Computed values

| compound | space group | case | experiment | functional | remark | volume [Å^3/atom] |
|---|---|---|---|---|---|---|
| Ru<sub>3</sub>Ta | Pm-3m | - | - | GGA-PBEsol | - | 14 |
| ZnRhNb | I4mm | - | - | PET-OMat-S (machine-learned potential) | - | 15 |
| Al<sub>2</sub>Ga<sub>2</sub>N<sub>3</sub>Sb | Cmm2 | - | - | PET-OMAD-S (machine-learned potential) | - | 15 |
| InAuHf | F-43m | +2% isotropic strain within the (001) plane | - | r2SCAN meta-GGA | - | 23 |
| LiSr<sub>2</sub>O<sub>2</sub>Br | R-3m | - | - | r2SCAN meta-GGA | - | 22 |
| Ni<sub>3</sub>Nb<sub>2</sub>Mg | P4/mmm | +0.8% isotropic strain within the (001) plane | - | GGA-PBEsol | - | 14 |
| MgAu3 | I4/mmm | - | MgAu3 (Cmcm): volume 16.92 Å³/atom (diffraction) | GGA-PBEsol | - | 17 |
| Cu<sub>2</sub>Ca<sub>2</sub>SbAs | Imma | - | - | GGA-PBEsol | - | 21 |
| MgCaAsO<sub>4</sub>F | C2/c | at 8 gigapascals | MgCaAsO4F (C2/c) at ambient pressure: volume 12.11 Å³/atom (diffraction) | PET-MAD-S 1.6 (machine-learned potential) | - | 11 |
| AuSeH | P-1 | - | - | rVV10 | - | 21 |
| MgCdSi2S6 | R3 | - | - | GGA-PBEsol | - | 18 |
| Ga<sub>2</sub>Al<sub>2</sub>PAs<sub>3</sub> | Pmm2 | - | - | GGA-PBEsol | - | 22 |
| Sr2MgBi2 | Cmc21 | - | - | r²SCAN+SOC | - | 36 |
| B<sub>7</sub>PSb<sub>6</sub> | I-4m2 | - | - | r²SCAN+SOC | - | 17 |
| Lu<sub>4</sub>S | R-3m | - | - | optB88-vdW | doubtful: the cell isn't fully relaxed | 25 |
| MoTiGe<sub>2</sub>Si<sub>2</sub> | Amm2 | -2% axial strain in the [001] direction | - | SOGGA | - | 14 |